| Formula | Space group | Case | Functional | Remark | Result | experimental value |
|---|---|---|---|---|---|---|
| hexagonal Mn3Ge | P63/mmc | +2.4% biaxial strain in the (0001) plane | HSE06 hybrid DFT | without LO-TO splitting | highest-frequency Γ mode without LO–TO splitting 238 1/cm | - |
| Bi4P2S3 | P-3m1 | - | rVV10 | without LO-TO splitting | highest-frequency Γ mode without LO–TO splitting 255 1/cm | - |
| CaZr$_{2}$TeO$_{8}$ | Cmmm | ε$_{biax}$ = +3% in the (001) plane | r2SCAN meta-GGA | without LO-TO splitting | highest-frequency Γ mode without LO–TO splitting 735 1/cm | - |
| ScPt$_{2}$Zn$_{3}$ | P6/mmm | +1% equibiaxial strain in (0001), other strain components zero | WC | - | density of states within about 0.2 eV of the Fermi energy 0.558 states/eV per atom | - |
| CdHgZn$_{2}$S$_{4}$ | R3m | under uniaxial strain of -1.5% in the [11$\bar{2}$0] direction | Stillinger-Weber (force field) | - | energy difference ΔE with respect to the unstrained lattice 1.569 meV per atom; stress along the uniaxial loading direction (positive for tension) -1.444 GPa | - |
| BTaO$_{4}$ | F$\bar{4}$3m | - | AM05 | - | cell volume per atom 18.4 A^3/atom | BTaO4 (I41/amd): volume 8.82 Å³/atom (diffraction) |
| iron monoboride | Cmcm | shear strain of +2.25% between the [100] and [001] directions | r2SCAN+rVV10 | - | net spin moment 0.96 Bohr magnetons per atom | unstrained FeB (FeB type, Pnma): saturation moment per atom 0.56 μB (bulk magnetic measurements) |
| Al$_{3}$Ga$_{2}$NPAs$_{3}$ | Cm | - | HSE06 hybrid DFT | - | theoretical VBM–CBM gap 1.11 eV | - |